epsilon-InSe [P-6m2], at 4 GPa by r2SCAN+D3(BJ) -> frequency of the lowest Γ-point optical mode (negative values denote imaginary frequencies) 30.33 cm⁻¹, average κL at 300 K 6.756 W/mK, lattice thermal conductivity perpendicular to the c axis at 300 K 8.185 W/mK, phonon thermal conductivity along the c-axis at 300 K 3.899 W/mK, Tr(κL)/3 at 300 K with zero isotopic mass variance 6.885 W/mK; vs experimental value: InSe (R3m) at ambient pressure: thermal conductivity = 0.76 W/(m K) (along c, 295 K, time-domain thermoreflectance); InSe (γ, R3m) at ambient pressure: thermal conductivity = 8.5 W/(m K) (in the basal plane)
TaNbCuAl₃ [R3m], uniaxial strain ∥ [11̄00]: -1% by PET-MAD-S 1.6 (machine-learned potential) -> frequency of the lowest Γ-point optical mode (negative values denote imaginary frequencies) 118.2 cm⁻¹
TaNbWMo [I4/mmm] by r²SCAN -> frequency of the lowest Γ-point optical mode (negative values denote imaginary frequencies) 117.8 cm⁻¹
chalcopyrite CuBS₂, (100) in-plane biaxial strain of +1.5% by r²SCAN -> frequency of the lowest Γ-point optical mode (negative values denote imaginary frequencies) 101.9 cm⁻¹, mean high-frequency relative permittivity 7.785, direction-averaged n(0) 2.790
TiZnIn2 [P4/mmm] by PET-OMat-S (machine-learned potential) -> frequency of the lowest Γ-point optical mode (negative values denote imaginary frequencies) 93.70 cm⁻¹
K6O2Te [P-31m] by PBEsol -> frequency of the lowest Γ-point optical mode (negative values denote imaginary frequencies) 17.45 cm⁻¹
Ag₂Au [I4/mmm], at the lattice parameters of Pd₂Au by PBEsol -> frequency of the lowest Γ-point optical mode (negative values denote imaginary frequencies) 104.5 cm⁻¹
H₃OI [R3m], at the lattice parameters of H₃OBr by HSE06+D3 -> frequency of the lowest Γ-point optical mode (negative values denote imaginary frequencies) 190.2 cm⁻¹
MgCdZn₂TeSe₃ [Cm] by PBEsol -> frequency of the lowest Γ-point optical mode (negative values denote imaginary frequencies) 52.35 cm⁻¹
wurtzite InP, [112̄0]–[0001] shear strain: +4.5% by AM05 -> frequency of the lowest Γ-point optical mode (negative values denote imaginary frequencies) 53.01 cm⁻¹
ZrCu₂Ga [Fm3̄m], uniaxial strain ∥ [111]: -2.25% by PBEsol -> frequency of the lowest Γ-point optical mode (negative values denote imaginary frequencies) 138.6 cm⁻¹
Ca₅Pd [P6̄2m] by optB88-vdW -> frequency of the lowest Γ-point optical mode (negative values denote imaginary frequencies) -35.17 cm⁻¹
Zr2TaC2N [I4/mmm] by PBEsol -> frequency of the lowest Γ-point optical mode (negative values denote imaginary frequencies) 147.8 cm⁻¹
In2Ga2STe3 [P3m1], -3% biaxial strain in the (0001) plane by r2SCAN+D3(BJ) -> frequency of the lowest Γ-point optical mode (negative values denote imaginary frequencies) 16.64 cm⁻¹
CuTaO₃ [C2/m] by PBEsol -> frequency of the lowest Γ-point optical mode (negative values denote imaginary frequencies) 41.50 cm⁻¹, mean high-frequency relative permittivity 5.391, direction-averaged n(0) 2.322
Ba₂IrNiO₆ [Fm3̄m], (001) in-plane biaxial strain of +2% by PBEsol -> frequency of the lowest Γ-point optical mode (negative values denote imaginary frequencies) 102.3 cm⁻¹
cubic Mg₂Si by HISS -> frequency of the lowest Γ-point optical mode (negative values denote imaginary frequencies) 267.0 cm⁻¹
Cu2SnCl6 [R3], -1.5% biaxial strain in the (0001) plane by HSE06+D3(BJ) -> frequency of the lowest Γ-point optical mode (negative values denote imaginary frequencies) 60.97 cm⁻¹
In₂Ga₃AlSb₆ [Pmm2] by PBEsol -> frequency of the lowest Γ-point optical mode (negative values denote imaginary frequencies) 35.46 cm⁻¹, average κL at 300 K 10.97 W/mK, Tr(κL)/3 at 300 K with zero isotopic mass variance 11.05 W/mK
MgNiO₂ [I4₁/amd] by HSE06 (remark: not the ground state) -> frequency of the lowest Γ-point optical mode (negative values denote imaginary frequencies) 202.8 cm⁻¹
InAl₄SbAs₄ [R3m] by r²SCAN -> frequency of the lowest Γ-point optical mode (negative values denote imaginary frequencies) 39.91 cm⁻¹
VNIBr3 [P-1] by rVV10 -> frequency of the lowest Γ-point optical mode (negative values denote imaginary frequencies) 35.40 cm⁻¹
ZrFeRhGa [F4̄3m] by HSEsol -> frequency of the lowest Γ-point optical mode (negative values denote imaginary frequencies) 199.3 cm⁻¹
W₂AlC [P6₃/mmc], (101̄0) in-plane biaxial strain of -2.25% by r²SCAN -> frequency of the lowest Γ-point optical mode (negative values denote imaginary frequencies) 61.49 cm⁻¹